Calculated properties

monoclinic C₆H₄N₂O₄ (space group No. 14), pressure: 1.5 GPa by r2SCAN+D4 -> m_e* 2.36 m0
rhombohedral WMn₃O₆ (space group No. 148), -1.5% strain applied along the [11-20] axis by PBEsol+DMFT (remark: not the ground state) -> largest screened d-shell local moment in the paramagnetic phase 4.826 Bohr magnetons, largest instantaneous d-shell magnetic moment 4.843 Bohr magnetons
triclinic C₅H₆N₂Se₄ (space group No. 2), pressure: 6 GPa by rVV10 -> average DOS within approximately ±0.4 eV of the Fermi level 0.090 states/eV per atom
monoclinic HfO₂ (space group No. 14), -1.5% (001) biaxial strain by DFT-PBEsol -> d_max from Hf to its first coordination shell 2.232 Å, strain perpendicular to the (001) plane 1.470 %
rhombohedral Al₅In₃As₃Sb₅ (space group No. 160) by DFT (r2SCAN) -> Voigt–Reuss–Hill shear modulus 30.48 GPa, Young's modulus E in the Hill approximation 77.29 GPa, elastic stiffness constant C11 99.90 GPa, elastic stiffness constant C12 34.08 GPa, elastic stiffness constant C13 29.72 GPa, elastic stiffness constant C33 112.7 GPa
orthorhombic In₂MoTi₃ (space group No. 65) by DFT (r2SCAN) -> B_0 127 GPa
tetragonal AlGaIn₂Se₄ (space group No. 82) by DFT (r2SCAN) -> enthalpy of formation -0.63 eV/atom
tetragonal InSe (space group No. 139), +1% (001) biaxial strain by DFT (r2SCAN) -> atomic volume 25.4 Å3/atom
tetragonal Ag₄Ge (space group No. 125) by PBEsol+SOC -> enthalpy of formation 0.13 eV/atom
monoclinic Ni₂Zr₃HfGe₂Si₂ (space group No. 8), -4.5% (010) biaxial strain, out-of-plane dimension fixed by DFT (LDA) -> average DOS within approximately ±0.2 eV of the Fermi level 0.508 states/eV per atom
monoclinic LiNaK₄B₂P₄ (space group No. 8), pressure: 1 GPa by DFT-PBEsol -> m_e* 0.91 m0
tetragonal ZnPb₄S₃Se₂ (space group No. 107) by PET-OMat-S (machine-learned potential) -> lowest zone-center optical phonon frequency (negative if imaginary) -110.5 cm-1
monoclinic SnHf₃C₄ (space group No. 6) by WC (remark: doubtful: it includes the strain energy of another functional's geometry) -> enthalpy of formation 0.17 eV/atom
monoclinic Hg₃PI₃ (space group No. 6) by hybrid DFT (HSE06) (remark: doubtful: it includes the strain energy of another functional's geometry) -> enthalpy of formation -0.33 eV/atom
La2Pd3CuGa4 (space group P-4m2), -1.6% uniaxial strain along [100] by PBEsol+DMFT -> largest screened d-shell local moment in the paramagnetic phase 0.013 Bohr magnetons, largest instantaneous d-shell magnetic moment 0.754 Bohr magnetons, m*/m_band 1.005
monoclinic BaAs₃ (space group No. 12) by DFT-PBEsol -> atomic volume 26.6 Å3/atom
tetragonal In₄Ti₅Si (space group No. 123) by hybrid DFT (HSE06) -> theoretical VBM–CBM gap 0.00 eV
PbMn2F6 (space group P-31m) by DFT (r2SCAN) -> atomic volume 15.4 Å3/atom
triclinic Sn₃Ba₈GeP₈ (space group No. 1) by DFT-PBEsol -> enthalpy of formation -0.85 eV/atom
rhombohedral Sr₄N₂HBr (space group No. 166) by LC-ωPBE -> theoretical VBM–CBM gap 7.99 eV
rhombohedral RhCoF₆ (space group No. 148) by optPBE-vdW -> net magnetization 0.50 μ_B/atom
tetragonal AgSbS₂ (space group No. 99) by MS2 -> enthalpy of formation -0.12 eV/atom [expt.: AgSbS2 (phase not stated): formation enthalpy = -103 kJ/mol, or -0.267 eV/atom (298 K, EMF)]
monoclinic TaNa₂CsSe₃O (space group No. 8) by PET-OMat-S (machine-learned potential) -> atomic volume 30.5 Å3/atom
orthorhombic Al₂CoRu₂Nb (space group No. 51) by r2SCAN+rVV10 -> net magnetization 0.04 μ_B/atom
HgS (space group P63/mmc) by vdW-DF3-opt1 -> enthalpy of formation -0.03 eV/atom [expt.: HgS (α (cinnabar), P3121): formation enthalpy = -0.302 eV/atom (298 K)]
orthorhombic Sn₂Nb (space group No. 70), pressure: 3 GPa by DFT-PBEsol -> atomic volume 21.3 Å3/atom [expt.: Sn2Nb (Fddd) at ambient pressure: volume = 22.19 Å³/atom (diffraction)]
monoclinic Zn₂MgCl₆ (space group No. 12) by hybrid DFT (HSE06) -> theoretical minimum direct band gap 6.079 eV
triclinic Ga₃ScLa₄O₁₂ (space group No. 2) by DFT-PBEsol -> Voigt–Reuss–Hill shear modulus 81.12 GPa, Young's modulus E in the Hill approximation 210.0 GPa, Poisson's ratio (Hill) 0.294, v_L (polycrystal) 6.360 km/s, S-wave velocity of the polycrystalline material 3.433 km/s
tetragonal CsMg₄SbBi₂ (space group No. 123) by hybrid DFT (HSE06) -> a 4.782 Å, lattice parameter c 11.62 Å, density 4.811 g/cm3, average nearest-neighbour interatomic distance 3.058 Å
tetragonal Pd₃Y₂Zn (space group No. 123), +1% (001) biaxial strain by DFT (r2SCAN) (remark: doubtful: the k-mesh, or the interpolation on it, may be too coarse) -> average DOS within approximately ±0.2 eV of the Fermi level 0.461 states/eV per atom, E(ε) − E(0) 1.928 meV per atom, half-trace of the in-plane stress tensor (compression negative) 1.742 GPa
Mn2Fe3Ga4 (space group P-3m1), at 12 GPa by vdW-DF-cx -> net magnetization 1.14 μ_B/atom
orthorhombic Ge₂HfSiO₈ (space group No. 47), with the lattice vectors of Ge₂TiSiO₈ by DFT-PBEsol (remark: doubtful: two programs disagree under PBEsol) -> theoretical minimum direct band gap 1.814 eV